First-principles data

GGA-PBEsol gives Co1 Ge2 in Pnnm (on the lattice of IrGe2) an electronic DOS in a window of about ±0.2 eV centered on the Fermi energy of 0.679 states/eV per atom and a highest spin moment of any atom of 0.475 μ_B.

GGA-PBEsol predicts that TiO2-II (+5.4% shear strain between [001] and [100]) has a theoretical minimum direct band gap of 2.690 eV. In the lab, unstrained TiO2 (anatase, I41/amd) shows a smallest direct gap of 3.98 eV (experiment quoted from earlier work).

GGA-PBEsol gives Ba2 O4 Pt1 in Pbam (remark: without LO-TO splitting) a top zone-centre optical mode of 559 cm-1.

GGA-PBEsol gives Cd1 Ge1 In4 O8 in R3m a theoretical density of 6.621 g/cc, a nearest-neighbor distance averaged over all atoms of 2.081 Å, a cell length a of 6.566 Å, a lattice parameter c of 15.56 Å and an average Cd-site bond length (7 nearest neighbors) of 2.722 Å.

r²SCAN gives Ru4RhAl5 in P4/m a mean atomic volume of 13.2 A^3/atom.

LDA predicts that Na1 O4 Os1 Rb1 in I-4 has a theoretical minimum direct band gap of 1.197 eV.

HSE06 gives Ga3 La1 Sc2 in P4/mmm (remark: without LO-TO splitting) a top zone-centre optical mode of 227 cm-1.

r²SCAN gives Ag1 Cl6 Cu1 in P312 a wavenumber of the lowest-lying optical phonon at the Brillouin zone centre (negative if imaginary) of 76.23 cm-1.